Calculated properties

BiBr (bismuth monobromide) (space group No. 12) by rVV10 (remark: doubtful: the gap is so narrow that the bands may be inverted) -> effective mass of electrons 0.13 m_e
brookite (titanium dioxide), -0.5% isotropic strain within the (001) plane by GFN1-xTB (tight binding) (remark: doubtful) -> effective mass of electrons 2.78 m_e [expt.: unstrained TiO2 (anatase, I41/amd): electron mass 1 m_e (approximate)]
MgLa2TiO6 (space group P21/c) by DFT (PBEsol) -> unit cell dimension a 5.524 Å, b-axis length 5.574 Å, c-axis lattice parameter 9.567 Å, mass per unit volume 6.151 g/cm3, mean nearest-neighbour (NN) spacing 2.052 Å, cell angle beta (conventional cell) 125.2 degrees [expt.: a = 5.564 Å (powder XRD, on the paper's own axes)]
hexagonal Ni₂In, P = 16 GPa by LAK -> calculated band gap 0.00 eV
Lu2GaAlO6 (space group R3) by DFT (PBEsol) -> mh* (harmonic average over directions) 2.422 m_e, Voigt–Reuss–Hill shear modulus 84.83 GPa, VRH-averaged elastic modulus E 216.6 GPa, elastic constant C11 346.7 GPa, elastic constant C12 170.2 GPa
CrPCl, two-dimensional structure, uniaxially strained in-plane by +1%, normal to a shortest lattice vector by DFT (PBEsol) -> net magnetization 0.67 μ_B/atom
Ti₄Nb₂CN₅ (space group No. 164) by PW91 -> DOS within ~0.4 eV of EF 0.362 states/eV per atom
HgS (mercury sulfide) (space group No. 194) by DFT-LDA -> DOS within ~0.2 eV of EF 0.178 states/eV per atom, ⟨vF⟩ 4.443 10⁵ m/s, ΔE (vs. P3221 phase) 125.0 meV/atom
Ti2Ru3Al3 (space group P-4m2), -1.6% biaxial strain in the (100) plane by PET-OMat-S (machine-learned potential) -> energy difference ΔE with respect to the unstrained lattice 2.807 meV/atom, avg. in-plane stress (+ = tension) -2.141 GPa
β-diniobium nitride by DFT (PBE) -> cell volume per atom 13.6 Å^3/atom
L10 NiFe, under +3.6% shear between [110] and [001] by DFT (PBEsol) -> mean nearest-neighbour (NN) spacing 2.438 Å, minimum first-shell distance around Ni 2.438 Å, distance from nickel to the furthest atom in its first coordination sphere 2.528 Å
Fe₃Si (triiron silicide) (space group No. 221) by DFT (PBEsol) (remark: without LO-TO splitting) -> maximum zone-center phonon frequency (no LO-TO splitting) 353 cm^-1
ordered Rb₀.₅Li₀.₅I₀.₅Br₀.₅ (space group No. 160) by RPBE -> effective mass of electrons 0.37 m_e
TiTa₇Al₂C₆ (space group No. 156), ε_biax = -1.5% in the (0001) plane, all other strains zero by r2SCAN+rVV10 -> calculated band gap 0.00 eV
In2PAs (space group R3m) by r2SCAN+rVV10 -> calculated band gap 0.25 eV
NbVGa₆ (space group No. 12) by DFT (PBE) (remark: doubtful: it includes the strain energy of another functional's geometry) -> ΔHf -0.19 eV/atom
hcp titanium by GFN1-xTB (tight binding) -> cell volume per atom 18.3 Å^3/atom [expt.: volume 17.66 Å³/atom (diffraction)]
ordered YSc₂.₅Ga₀.₅N₄ (space group No. 21) by DFT-LDA -> cell volume per atom 11.6 Å^3/atom
ordered CdSe₀.₅Te₀.₅ (space group No. 156) by PW91 -> calculated band gap 0.23 eV
CoAl₂ (space group No. 139) by DFT-LDA -> DOS within ~0.2 eV of EF 0.443 states/eV per atom, ⟨vF⟩ 3.502 10⁵ m/s
ordered CdS₀.₅Se₀.₅ (space group No. 156) by PET-MAD-S 1.6 (machine-learned potential) -> wavenumber of the lowest-lying optical phonon at the Brillouin zone centre (negative if imaginary) 29.38 cm^-1
Ga2Al3NP4 (space group Cm) by HSE06@PBE -> calculated smallest direct gap 1.968 eV
Na2V3S6Te (space group P-62m) by DFT-LDA -> cell volume per atom 17.8 Å^3/atom
TaMo (space group No. 65) by PET-OMat-S (machine-learned potential) -> cell volume per atom 16.9 Å^3/atom